Ba3HfZr2O9 [Cmmm, orthorhombic], +0.5% equibiaxial strain in (001)
functional: DFT-PBE
strain-induced change in total energy: 0.660 meV/atom
average in-plane stress (tensile positive): 1.624 GPa

TiAlO3 [R3c, rhombohedral]
functional: DFT (LDA)
mean atomic volume: 9.2 Å^3/atom

CsCl-type ruthenium monosilicide [Pm-3m, cubic]
functional: DFT-PBE
remark: doubtful
DOS near EF (about ±0.2 eV): 0.117 states/eV per atom

NaIrSi3 [I4mm, tetragonal]
functional: DFT-PBEsol
remark: without LO-TO splitting
highest phonon wavenumber at q = 0 (without LO–TO splitting): 410 cm-1

Mn2ZnAl [P4/mmm, tetragonal], +1.6% uniaxial deformation along [001], cell otherwise fixed
functional: PET-OMat-S (machine-learned potential)
strain-induced change in total energy: 1.547 meV/atom
σ (uniaxial, tension positive): 2.188 GPa

Co6CuAl [P4/mmm, tetragonal]
functional: MACE-MPA-0 (machine-learned potential)
elastic stiffness constant C44: 108.9 GPa
Hill-averaged Poisson ratio: 0.323
longitudinal sound velocity vl (polycrystalline): 5.706 km s⁻¹
transverse wave speed cT in a polycrystalline solid: 2.917 km s⁻¹
elastic Debye temperature θD: 433.4 K

Ga5AlN5P [P3m1, trigonal], +3% equibiaxial strain in (0001)
functional: PBE+D3
DOS near EF (about ±0.4 eV): 0.040 states/eV per atom
strain-induced change in total energy: 21.92 meV/atom
average in-plane stress (tensile positive): 8.650 GPa

Li3Fe3PdO8 [R-3m, rhombohedral], +1.6% equibiaxial strain in (0001)
functional: DFT (r2SCAN)
ε⊥ (normal to the (0001) plane): -1.049 %

Al2BN3 [P63mc, hexagonal], at 12 gigapascals
functional: DFT (r2SCAN)
calculated band gap: 5.06 eV

monoclinic strontium acetylide, -3% uniaxial deformation along [001], cell otherwise fixed
functional: DFT-PBE
calculated smallest direct gap: 2.474 eV

Sc2InGaO6 [R3, rhombohedral], +1.5% uniaxial strain parallel to [1-100]
functional: DFT (r2SCAN)
remark: doubtful
hole effective mass mh* harmonically averaged over directions: 2.005 m0

Sc4InN5 [Immm, orthorhombic]
functional: DFT (LDA)
remark: doubtful: it includes the strain energy of another functional's geometry
enthalpy of formation: -1.82 eV atom⁻¹

delta-tantalum(III) nitride [Fm-3m, cubic]
functional: PET-MAD-S 1.6 (machine-learned potential)
mean atomic volume: 10.6 Å^3/atom
experimental value: TaN (P6/mmm): volume = 11.28 Å³/atom (diffraction)

Ca4NSbBr2 [I-4m2], at 1 GPa
functional: revPBE+D3(BJ)
remark: doubtful
hole effective mass mh* harmonically averaged over directions: 0.895 m0

YGaO3 [R-3c, rhombohedral]
functional: DFT-PBE
calculated smallest direct gap: 3.710 eV

BaMgF2Cl2 [R-3m, rhombohedral]
functional: DFT-PBE
ρ_calc: 3.252 g/cm^3
average nearest-neighbor distance ⟨dNN⟩: 2.644 Å
lattice parameter a: 3.853 Å
unit-cell edge length c: 32.23 Å
⟨d⟩ from the Mg site to its 6 NNs: 2.325 Å